Within G₀W₀@r2SCAN, plus r2SCAN's shift by spin-orbit coupling, BSb [F-43m] (on the r2SCAN structure) is found to have a theoretical minimum direct band gap of 3.09 eV.
Within vdW-DF2, rutile CrO₂ is found to have a theoretical band gap of 0.00 eV.
Cu3Au-type PtCu₃ (geometry: r2SCAN) was studied in RPA, where its cohesion energy equals 4.01 eV per atom.
Na2Be4(B2O5)(BO3)2 [P1] (on the r2SCAN structure) was studied in HSE06 with spin-orbit coupling, where its theoretical minimum direct band gap equals 6.86 eV.
Within vdW-DF2, Ba₅(BO₃)₃F [Pnma] is found to have a ΔE_f of -3.21 eV per atom.
LaIr2 [Fd-3m] was studied in PBEsol, where its unit cell dimension a equals 7.638 Å. As measured, it has a = 7.686 Å (diffraction).
Within r²SCAN, monoclinic HfO₂ is found to have a ΔE_f of -3.80 eV per atom. When HfO2 (P21/c) is measured, the formation enthalpy is -1145 kJ/mol (298 K, Barin thermochemical tables).
Within revPBE, Li₂SO₄·H₂O [P2₁] is found to have a ΔE_f of -1.52 eV per atom. When it is measured, the formation enthalpy is -1734 kJ/mol for Li2SO4(H2O) (monoclinic).
Within OFR2, Rh2FeSn [I4/mmm] is found to have a ΔE_f of -0.29 eV per atom.
Within r2SCANh, K₃Cu₃Th₂S₇ [Cmcm] (geometry: r2SCAN) is found to have a theoretical minimum direct band gap of 2.25 eV. In the lab, it shows an optical gap of 2.49 eV (at an unstated temperature, by optical spectroscopy).
Within r2SCAN+rVV10, corrected for spin-orbit coupling, AsSeI [P2₁/c] is found to have a theoretical minimum direct band gap of 1.59 eV.
RbCaF3 [Pm-3m] was studied in PBE0, where its unit cell dimension a equals 4.476 Å. In the lab, it shows a = 4.452 Å (cubic perovskite, X-ray powder diffraction).